DFT results

L12 ScAl3 in Pm-3m, +0.8% biaxial strain in the (111) plane by PBE => DOS near E_F (about ±0.2 eV) 0.342 states/eV per atom, ⟨v_F⟩ 6.958 10⁵ m/s, ΔE vs. the undeformed cell 1.289 meV atom⁻¹, mean in-plane stress (negative in compression) 1.488 GPa
Ca2PI in R-3m by BLYP+D3(BJ) => computed minimum direct band gap 1.918 eV
zincblende zinc telluride by PBEsol => atomic volume 27.9 Å^3/atom; vs observed: volume = 28.22 Å³/atom (diffraction)
HfTi₂N₃ in P3̄m1 by PBEsol => elastic tensor component C33 492.4 GPa, elastic tensor component C44 213.6 GPa, direction-averaged ω_p 6.795 eV, ω_p (basal plane) 6.744 eV, Drude plasma frequency for light polarized along c 6.896 eV, ρ_0λ averaged over transport directions 7.886 10⁻¹⁶ Ω m²
fluorite-type niobium dihydride, uniaxially strained by -1.2% along [001] by PBEsol (remark: without LO-TO splitting) => maximum zone-center phonon frequency (no LO-TO splitting) 1306 cm-1
TiMoN in P3m1 by r2SCAN => atomic volume 12.1 Å^3/atom
sodium oxide in Fm3̄m, uniaxially strained by -1% along [001] by PBEsol => ΔE vs. the undeformed cell 0.465 meV atom⁻¹, uniaxial stress (tension positive) -1.020 GPa
rock-salt SrTe in Fm-3m, +2.4% biaxial strain in the (110) plane, other dimensions held by WC => computed minimum direct band gap 2.318 eV; vs observed: unstrained SrTe (Fm-3m): smallest direct gap = 3.6 eV (optical spectroscopy)